DFT results

We ran r²SCAN on NaLiBi2O6 (space group R3) and found that its atomic volume is 12.5 Å³/atom.
When hexagonal Y$_{3}$Rh$_{2}$IrSn$_{3}$ (space group P$\bar{6}$2m) is calculated with r²SCAN, the atomic volume is 21.1 Å³/atom.
When tetragonal BaRh$_{2}$Ge$_{2}$ (space group I4/mmm) is calculated with r²SCAN, the atomic volume is 21.4 Å³/atom.
We ran r²SCAN on tetragonal BaAlGe (space group I4$_{1}$md) and found that its atomic volume is 28.2 Å³/atom.
We ran r²SCAN on rhombohedral KEuO$_{2}$ (space group R$\bar{3}$m) and found that its atomic volume is 16.9 Å³/atom.
We ran r²SCAN on cubic Li$_{6}$PdBr$_{8}$ (space group Fm$\bar{3}$m) and found that its atomic volume is 21.9 Å³/atom.
We ran PBE on Cu2CrCl5 (space group Cm) and found that its atomic volume is 21.7 Å³/atom.
We ran r²SCAN+U+rVV10 on K4MnCl6 (space group Im-3m) and found that its atomic volume is 30.9 Å³/atom.
When cubic Ba$_{2}$SbI (space group Fm$\bar{3}$m) is calculated with r²SCAN+rVV10, the atomic volume is 38.2 Å³/atom.
We ran r²SCAN on Ni3Se2S (space group Cm) and found that its atomic volume is 15.3 Å³/atom.
When monoclinic Y$_{5}$ScO$_{9}$ (space group Cm) is calculated with r²SCAN, the atomic volume is 13.3 Å³/atom.
When Mn2Rh2Al (space group I4/mmm) is calculated with r²SCAN, the atomic volume is 13.8 Å³/atom.
When monoclinic Si$_{2}$SeS$_{3}$ (space group P2$_{1}$) is calculated with r²SCANh, the atomic volume is 23.1 Å³/atom.
We ran r²SCAN on Hf8Rh5B6 (space group Pm-3m) and found that its atomic volume is 14.7 Å³/atom.
When KBiSe2 (R-3m) is measured, the volume is 30.22 Å³/atom (298 K, diffraction). When alpha-NaFeO2-type KBiSe$_{2}$ is calculated with r²SCAN, the atomic volume is 30.6 Å³/atom.
We ran r²SCAN+U on rhombohedral KCrF$_{6}$ (space group R$\bar{3}$) and found that its atomic volume is 13.7 Å³/atom.